Calculated properties

Experimentally, unstrained SnS1.25Se0.75 (alloy, P-3m1) has an optical gap of 1.71 eV (300 K, piezoreflectance). B3LYP predicts that S$_5$Se$_3$Sn$_4$ [P3m1] (-3% isotropic strain within the (0001) plane) has a computed bandgap of 1.07 eV.
PBE predicts that Nb2SiC [P4/mmm] (-2% biaxial strain in the (001) plane) has a DOS within ~0.2 eV of E$_F$ of 0.508 states/eV per atom, a Fermi velocity averaged over the Fermi surface of 5.845 10⁵ m/s, an energy difference ΔE with respect to the unstrained lattice of 18.71 meV per atom and a mean in-plane stress (negative in compression) of -11.00 GPa.
PET-OMat-S (machine-learned potential) predicts that HfZrTi2Si4 [Pm] (-0.5% biaxial strain in the (001) plane) has an average volume per atom of 16.2 Å3/atom.
PET-MAD-S 1.6 (machine-learned potential) gives HfPdSiZr [Pm] an average volume per atom of 18.2 Å3/atom.
LDA gives AlNaSi [P4/nmm] (under uniaxial strain of +1.5% in the [001] direction, other dimensions fixed) a DOS within ~0.2 eV of E$_F$ of 0.147 states/eV per atom, an energy difference ΔE with respect to the unstrained lattice of 0.995 meV per atom and a uniaxial stress σ (positive in tension) of 1.013 GPa.
PBE predicts that Fe$_2$MnPt$_9$ [P4/mmm] has a magnetization M of 1.08 Bohr magnetons per atom.
r²SCAN predicts that FeLa$_2$S$_6$Ti [Fm$\bar{3}$m] (under 1.5 GPa) has a computed smallest direct gap of 0.582 eV.
LDA gives F$_{12}$Pb$_2$TaY [C222] a ΔH$_f$ of -3.45 eV per atom.
In experiments on Bi (R-3m), the volume is 35.38 Å³/atom (diffraction). MACE-MPA-0 (machine-learned potential) predicts that simple cubic Bi [Pm-3m] has an average volume per atom of 35.1 Å3/atom.
HSE06 predicts that Bi$_4$BrNO$_4$ [C2/m] has a computed bandgap of 1.24 eV.
PBEsol gives Co3Au3Sn2 [R-3m] (remark: doubtful) a unit-cell parameter c of 27.19 Å.
PW91 predicts that KSnPBr2 [P-6m2] has an average volume per atom of 34.7 Å3/atom.
When unstrained BaTiO3 (P4mm) is measured, the electron mass is 6.5 m_e. PBE predicts that tetragonal BaTiO3 [P4mm] (-0.5% uniaxial strain along [001]) (remark: doubtful) has an electron effective mass of 0.65 m0.
PBE gives InGa3Al2N6 [P-4m2] (-2.25% biaxial strain in the (110) plane) a computed smallest direct gap of 1.438 eV.
PBEsol predicts that CGeSn$_2$ [Pm] has a mean first-shell distance at the Sn site of 2.796 Å.
PBE gives Ge$_2$Si$_3$Sn [P3m1] (uniaxial strain ε = -0.5% along [0001]) an average Poisson strain of 0.095 %.